{"compound": "tungsten titanium molybdenum telluride WTiMo2Te8", "space_group": "#25", "method": "hybrid DFT (HSE06)", "remark": "doubtful: it includes the strain energy of another functional's geometry", "E_form [eV atom⁻¹]": -0.34}
{"compound": "magnesium zinc oxide Mg3ZnO4", "space_group": "#25", "system": "under 12 GPa pressure", "method": "rigid-ion Morse (force field)", "volume per atom [Å3/atom]": 10.4}
{"compound": "KAuC2", "space_group": "P42/mmc", "system": "+2.4% biaxial strain in the (001) plane", "method": "DFT (r2SCAN)", "strain energy Es [meV per atom]": 18.60, "mean in-plane stress σ∥ (positive = tensile) [GPa]": 4.779}
{"compound": "GdCo3B2", "space_group": "P6/mmm", "method": "DFT (PBEsol)", "volume per atom [Å3/atom]": 10.6, "measured": "volume = 11.15 Å³/atom (diffraction)"}
{"compound": "Pb2Sn2SSe2Te", "space_group": "#25", "method": "PET-OMat-S (machine-learned potential)", "highest Gamma-point phonon wavenumber of the calculated cell [cm-1]": 185.4}
{"compound": "IrNiCu intermetallic", "space_group": "#156", "system": "fixed CoNiCu cell", "method": "DFT (r2SCAN)", "mean nearest-neighbor separation [angstrom]": 2.434, "avg. NN distance at the Ir site (12 neighbors) [angstrom]": 2.516}
{"compound": "ZrAgAu4", "space_group": "F-43m", "method": "DFT-LDA", "volume per atom [Å3/atom]": 17.9}
{"compound": "Y2O2ClBr", "space_group": "#99", "method": "SOGGA", "wavenumber of the lowest-lying optical phonon at the Brillouin zone centre (negative if imaginary) [cm-1]": 87.81, "relative permittivity εr (electronic contribution, averaged over directions)": 4.539, "static refractive index n(0) averaged over directions": 2.130, "double refraction (ne − no)": -0.085}
{"compound": "rubidium osmium fluoride RbOsF6", "space_group": "#148", "system": "fixed KOsF6 cell", "method": "DFT (PBEsol)", "maximum spin magnetic moment on a single atom [Bohr magnetons]": 1.584}
{"compound": "silver palladium oxide AgPdO2", "space_group": "#47", "system": "fixed AgCuO2 cell", "method": "DFT (r2SCAN)", "remark": "doubtful: two programs disagree under PBEsol", "avg. NN distance at the Pd site (4 neighbors) [angstrom]": 1.977}
{"compound": "cotunnite HfO2", "space_group": "Pnma", "system": "-1.2% biaxial strain in the (001) plane", "method": "DFT (r2SCAN)", "remark": "without LO-TO splitting", "highest-frequency Γ mode without LO–TO splitting [cm-1]": 713, "measured": "unstrained HfO2 (monoclinic, P21/c): highest zone-centre phonon = 774 cm⁻¹ (highest Raman-active mode, Raman spectroscopy)"}
{"compound": "α-VIr", "space_group": "Cmmm", "method": "r2SCAN+SOC", "volume per atom [Å3/atom]": 13.6, "measured": "volume = 13.67 Å³/atom (diffraction)"}